Formula	Space group	Case	Method	Remark	Result	lab value
LaEr2In	P4/mmm	-	LDA (VWN)	-	net moment 1.20 μB per atom	-
Bi2SeO6	Ccce	-	PBEsol	-	lowest optical phonon at the zone centre (negative if imaginary) 56.05 cm⁻¹; mean electronic relative permittivity 5.681; long-wavelength refractive index (mean over directions) 2.383	-
MgSnP2	I-42d	-	r²SCAN	-	volume 24.9 Å³ per atom	-
rutile-type IrO2	-	biaxial ε∥ = -1.2%, (110) plane	r²SCAN	-	strain normal to the (110) plane 0.669 %	-
CuAl2	Cmmm	-	LDA	-	volume 13.9 Å³ per atom	CuAl2 (I4/mcm): volume = 14.96 Å³/atom (diffraction)
Hf3Ru2Ni	P4/mmm	-	SevenNet-l3i5 (machine-learned potential)	-	energy of formation -0.69 eV per atom	-
Ti3Mo2	I4/mmm	-	vdW-DF3-opt1	-	computed band gap 0.00 eV	-
CsGaF4	P4/mmm	-	r²SCAN	-	static permittivity 7.8	-
ordered CaZn2Al1.5Ga0.5	C222	-	PBEsol	-	energy of formation -0.31 eV per atom	-
Al3BP3As	Pmm2	-	LDA	doubtful	hole mass (harmonic mean over directions) 0.468 m_e	-
CaZnGe2	R-3m	-	LDA	doubtful	mean Fermi velocity 5.100 10⁵ m/s	-
La2ZnNiO6	R-3	-	PBEsol	-	lowest optical phonon at the zone centre (negative if imaginary) 67.66 cm⁻¹	-